* LiNbO$_2$ (P-6m2): HSE06 computed minimum direct band gap 2.23 eV, computed E$_g$^SOC 2.16 eV
* Ac2TiO5 (P21/c): r²SCAN V/N 16.9 Å3/atom
* CdO$_6$Sb$_2$ (P312): HSE06 computed minimum direct band gap 3.02 eV, computed E$_g$^SOC 2.99 eV [lab value: CdO6Sb2 (P-31m): optical gap = 3.48 eV (at an unstated temperature, from a diffuse-reflectance Tauc plot, on a powder)]
* AsP$_2$Rb$_2$ (Fmmm): r²SCAN+rVV10 volumetric mass density 3.16 g/cm3, formation energy ΔE$_{cp}$ relative to the most competing phases 15 meV per atom, cohesive energy (E$_{coh}$) 2.91 eV per atom
* (001)-oriented LaScSe$_3$ surface (Pnma): r²SCAN+rVV10 surface energy 0.83 J m⁻²
* PtIn (P213), no spin: r²SCAN volumetric mass density 14.31 g/cm3, cohesive energy (E$_{coh}$) 4.55 eV per atom, DOS(E$_F$) 0.279 per eV per atom
* NaMoO3F (P21/m): QSGW smallest direct gap from quasiparticle self-consistent GW 7.06 eV
* BaTe3O9 (Pnma): HSE06 formation energy from the elements -1.27 eV per atom
* CsGe$_{12}$La$_5$Ni$_{12}$ (P2/c): r²SCAN flatness of the minimum-surface-energy crystal shape 3.72, Wulff area ratio A$_{hkl}$/A$_{total}$ for the dominant form 64 %, average surface energy of the equilibrium crystal shape 0.65 J m⁻², formation energy of a 5-nanometer particle -0.481 eV per atom, degree of sphericity of the equilibrium crystal habit 0.69
* Ca$_4$Na$_6$O$_{26}$S$_6$ (P1): r²SCAN V/N 12.6 Å3/atom
* MoO$_3$ (C2): r²SCAN volumetric mass density 3.95 g/cm3, cohesive energy (E$_{coh}$) 5.54 eV per atom [lab value: MoO3 (Pnma): density = 4.7 g/cm³ (given as relative density); MoO3 (orthorhombic, Pnma): cohesive energy = 2136 kJ/mol, or 5.535 eV per atom (atomization energy at 0 K)]
* Bi2GeI2 (R-3m): the study of doping limits (r²SCAN+rVV10, against HSE06's band edges) p-type doping limit above the VBM -0.31 eV, n-type doping limit below the CBM 1.30 eV